Calculated properties

Calculations on oxygen on the nitrogen site (site 4 of 4) in ScYN2 [Cmmm] (1 in every 24 substituted) with r²SCAN yield a lattice constant a of 4.724 Å, a lattice constant b of 14.07 Å, a lattice constant c of 4.714 Å, a mean distance from the doped site to its 6 nearest neighbours of 2.401 Å and a change in volume per atom of -0.268 %. With r²SCAN, we obtain for germanium on the gallium site (site 2 of 3) in Ga3InSb4 [Pm] (1 in every 12 substituted) a lattice constant a of 7.234 Å, a lattice constant b of 4.419 Å, a lattice constant c of 7.677 Å, a mean distance from the doped site to its 4 nearest neighbours of 2.726 Å and a change in volume per atom of 0.979 %. With HSE, we obtain for Bi2ZnF8 [C2/m] a lattice constant a of 9.920 Å, a lattice constant b of 7.308 Å and a lattice constant c of 4.811 Å. Calculations on Sc4InGeC2 [P-6m2] with r²SCAN yield a lattice constant a of 3.334 Å, a lattice constant c of 14.63 Å, a density of 4.614 g/cm³, a mean distance to the nearest neighbour of 2.486 Å and a shortest distance between two atoms of 2.274 Å. Calculations on La6Te3SeS2 [C2/m] with r²SCAN yield a lattice constant a of 7.562 Å, a lattice constant b of 13.11 Å, a lattice constant c of 7.732 Å, a density of 6.232 g/cm³, a mean distance to the nearest neighbour of 3.021 Å and a β of the conventional cell of 109.0 °. Calculations on antimony on the arsenic site (site 3 of 3) in Al2PAs [Pmm2] (1 in every 6 substituted) with r²SCAN yield a lattice constant a of 3.973 Å, a lattice constant b of 3.973 Å, a lattice constant c of 16.84 Å, a mean distance from the doped site to its 4 nearest neighbours of 2.586 Å and a change in volume per atom of 2.189 %. With r²SCAN, we obtain for zinc on the magnesium site (4-fold site) in CuScMg2 [P4mm] (dopant: Zn, 12.5%) a lattice constant a of 3.146 Å, a lattice constant c of 7.669 Å, a mean distance from the doped site to its 4 nearest neighbours of 2.579 Å and a change in volume per atom of -2.941 %. Calculations on magnesium on the vanadium site (site 1 of 3) in V5S8 [C2/m] (1 in every 10 substituted) with GGA-PBEsol yield a lattice constant a of 11.09 Å, a lattice constant b of 6.495 Å, a lattice constant c of 7.881 Å, a mean distance from the doped site to its 6 nearest neighbours of 2.485 Å and a change in volume per atom of 3.650 %. Calculations on indium on the aluminum site in A15 AlV3 (1 in every 8 substituted) with r²SCAN yield a lattice constant a of 4.805 Å, a mean distance from the doped site to its 12 nearest neighbours of 2.785 Å and a change in volume per atom of 1.434 %. In experiments on Te (P3121), a = 4.45, c = 5.91 Å (hexagonal (trigonal symmetry)). Calculations on Te [P3_121] with r²SCAN yield a lattice constant a of 4.633 Å and a lattice constant c of 5.899 Å. With r²SCAN, we obtain for tantalum on the zirconium site in Al3Pd4Zr [R-3m] (1 in every 4 substituted) a lattice constant a of 4.399 Å, a lattice constant c of 21.95 Å, a mean distance from the doped site to its 14 nearest neighbours of 2.898 Å and a change in volume per atom of -1.611 %. Calculations on CaYSc2Se4 [P2/m] with r²SCAN yield a lattice constant a of 6.909 Å, a lattice constant b of 3.977 Å and a lattice constant c of 6.913 Å. Calculations on Fe substituting for Mn in MnPdTe [R3m] (1 in 8) with GGA-PBEsol yield a lattice constant a of 4.362 Å, a lattice constant c of 10.88 Å, a mean distance from the doped site to its 4 nearest neighbours of 2.691 Å and a change in volume per atom of -0.599 %. Calculations on Sn3Ge3Si8 [P1] with GGA-PBEsol yield a lattice constant a of 4.046 Å, a lattice constant b of 4.046 Å and a lattice constant c of 23.27 Å. Calculations on RhAl23O36 [Cm] with HSE yield a lattice constant a of 14.23 Å, a lattice constant b of 8.761 Å and a lattice constant c of 11.25 Å. Calculations on hafnium on the lanthanum site in Zn2ScLa [P4/mmm] (1 in every 8 substituted) with r²SCAN yield a lattice constant a of 3.467 Å, a lattice constant c of 7.178 Å, a mean distance from the doped site to its 14 nearest neighbours of 3.270 Å and a change in volume per atom of -2.477 %. Calculations on Cu5Ag [Cmmm] with r²SCAN yield a lattice constant a of 3.661 Å, a lattice constant b of 10.97 Å and a lattice constant c of 3.718 Å. Calculations on sodium on the platinum site (next to 12 Pt) in CuPt7 [Fm-3m] (1 in every 28 substituted) with r²SCAN yield a lattice constant a of 7.814 Å, a mean distance from the doped site to its 12 nearest neighbours of 2.754 Å and a change in volume per atom of 0.064 %. Calculations on molybdenum on the antimony site in Sc2SbSe [Pnma] (1 in every 8 substituted) with r²SCAN yield a lattice constant a of 6.867 Å, a lattice constant b of 3.988 Å, a lattice constant c of 13.58 Å, a mean distance from the doped site to its 7 nearest neighbours of 2.791 Å and a change in volume per atom of -0.689 %. Calculations on Mo2Se3Te [C2/m] with HSE06+D3 yield a lattice constant a of 27.40 Å, a lattice constant b of 3.318 Å, a lattice constant c of 5.735 Å, a density of 7.227 g/cm³, a mean distance to the nearest neighbour of 2.536 Å and a β of the conventional cell of 101.2 °. Calculations on Sb substituting for Pd in PdSiS3 [C2/m] (1 in 6) with r²SCAN+rVV10 yield a lattice constant a of 13.90 Å, a lattice constant b of 3.426 Å, a lattice constant c of 9.131 Å, a mean distance from the doped site to its 4 nearest neighbours of 2.611 Å and a change in volume per atom of 1.616 %. Calculations on vanadium on the niobium site in NbYN2 [P6_3/mmc] (1 in every 8 substituted) with r²SCAN yield a lattice constant a of 3.179 Å, a lattice constant c of 11.02 Å, a mean distance from the doped site to its 6 nearest neighbours of 2.232 Å and a change in volume per atom of -0.893 %. Calculations on chromium on the niobium site in rock-salt NbC [Fm-3m] (1 in every 16 substituted) with r²SCAN yield a lattice constant a of 4.469 Å, a mean distance from the doped site to its 6 nearest neighbours of 2.194 Å and a change in volume per atom of -0.863 %. In experiments on Ni3La4O8 (I4/mmm), a = 3.963, c = 26.037 Å (15 K, neutron powder diffraction). With r²SCAN, we obtain for Ni3La4O8 [I4/mmm] a lattice constant a of 3.950 Å and a lattice constant c of 26.23 Å.